Q: What does PBE give for monoclinic NiP2 (C2/c)?
A: The theoretical bandgap is 0.34 eV.
As measured, it has an optical gap of 0.73 eV (300 K, direct).

Q: What does HSEsol give for KYbSiS4 (P2_1, No. 4)?
A: The theoretical bandgap is 2.07 eV.
Experiment gives KYbSiS4 (monoclinic) a band gap of 2.34 eV (single crystal).

Task: estimate the DD-r2SCANH with spin-orbit coupling result for Zn2Mo3O8 (P6_3mc, No. 186) (DFT+U geometry obtained with the r2SCAN functional).
Answer: theoretical bandgap 3.15 eV
As measured, Zn2Mo3O8 (P63mc) has a band gap of 1.9 eV.

Task: estimate the G₀W₀@r2SCAN, plus r2SCAN's shift by spin-orbit coupling result for Sr2Bi2O5 (Pnma, No. 62) (r2SCAN-optimized structure).
Answer: theoretical bandgap 3.93 eV

Q: What does r2SCANh give for chalcopyrite CdSnP2 (I-42d) (on the r2SCAN+rVV10 structure)?
A: The theoretical bandgap is 1.30 eV.
Experiment gives it a band gap of 1.17 eV (chalcopyrite, 298 K, direct).

Task: estimate the rVV10 result for Ga4SnS7 (Pc, No. 7).
Answer: theoretical bandgap 2.10 eV
Experiment gives it a band gap of 3.1 eV.

Q: What does HSE06, corrected for spin-orbit coupling give for barium nickel tungstate (Fm-3m, No. 225)?
A: The theoretical bandgap is 4.60 eV.
In the lab, Ba2NiWO6 (Fm-3m) shows a band gap of 3.2 eV (powder, UV-visible diffuse reflectance).

Q: What does r2SCANh give for AgBiP2S6 (P-1, No. 2)?
A: The theoretical bandgap is 2.01 eV.
When AgBiP2S6 (P-1) is measured, the band gap is 1.7 eV (powder, 295 K, diffuse reflectance).